First-principles data

| Compound | Space group | measured | Method | Remark | net magnetic moment μ [μ_B/atom] |
|---|---|---|---|---|---|
| Gd1 Pt2 | Fd-3m, no. 227 | saturation moment per atom = 2.26 μB | HSE06 | in its own antiferromagnetic order | 0.00 |
| tetragonal Heusler Rh2FeSn | - | saturation moment per atom = 0.925 μB (tetragonally distorted Heusler, 4.2 K) | r²SCAN | - | 1.03 |
| Ce1 Cl1 Mo1 O4 | Pc, no. 7 | - | PBEsol | - | 0.10 |
| cubic Laves phase GdRh2 | - | saturation moment per atom = 2.343 μB (magnetisation in fields up to 50 kOe) | HSEsol | - | 2.32 |
| B2 TiNi | - | - | PBEsol | - | 0.00 |
| CsMnBr3 | P63/mmc | - | revPBE+D3 | D3 may have made this false; in its own antiferromagnetic order | 0.00 |
| scacchite (MnCl2) | R-3m | - | MS2 | in its own antiferromagnetic order | 0.00 |
| Bi2 Mn1 Te4 | R-3m, no. 166 | - | vdW-DF-cx | in its own antiferromagnetic order | 0.00 |
| L12-ordered CoPt3 | - | saturation moment per atom = 0.7 μB | r2SCAN0 | - | 0.93 |
| ferberite (FeWO4) | - | - | LAK | in its own antiferromagnetic order | 0.00 |
| GdFeO3 perovskite | - | saturation moment per atom = 0.0098 μB (orthoferrite, in a saturating field, weak ferromagnetic moment of canted antiferromagnet) | PBE+U | in its own antiferromagnetic order | 0.00 |
| corundum-type Ti2O3 | R-3c | - | LAK | in its own antiferromagnetic order | 0.00 |
| Ni3V2O8 | Cmce | - | vdW-DF-cx | in its own antiferromagnetic order | 0.00 |
| Cd1 Cu3 O12 Ti4 | Im-3, no. 204 | - | B3LYP | in its own antiferromagnetic order | 0.00 |
| alpha-MnSO4 | - | - | r²SCAN | in its own antiferromagnetic order | 0.00 |
| CsCl-type LuPd | Pm-3m, no. 221 | - | SCAN | - | 0.00 |